{"formula": "Al5C3N", "sg": "P63mc", "case": "+1% uniaxial strain along [11-20]", "experimental value": "unstrained Al5C3N (P63mc): volume = 11.22 Å³/atom (diffraction)", "xc": "LDA", "V/N [A^3/atom]": 11.2}
{"formula": "N₂S₃O₂", "sg": "C2/c, no. 15", "case": "at a pressure of 4 GPa", "xc": "PET-OMat-S+D3(BJ) (machine-learned potential)", "V/N [A^3/atom]": 13.7}
{"formula": "Ag₂HgSnS₄", "sg": "I4̄2m, no. 121", "xc": "HSE", "V/N [A^3/atom]": 24.9}
{"formula": "YPd₂Ge₂", "sg": "I4/mmm, no. 139", "case": "+1% uniaxial deformation along [100]", "xc": "PET-OMat-S (machine-learned potential)", "V/N [A^3/atom]": 18.6}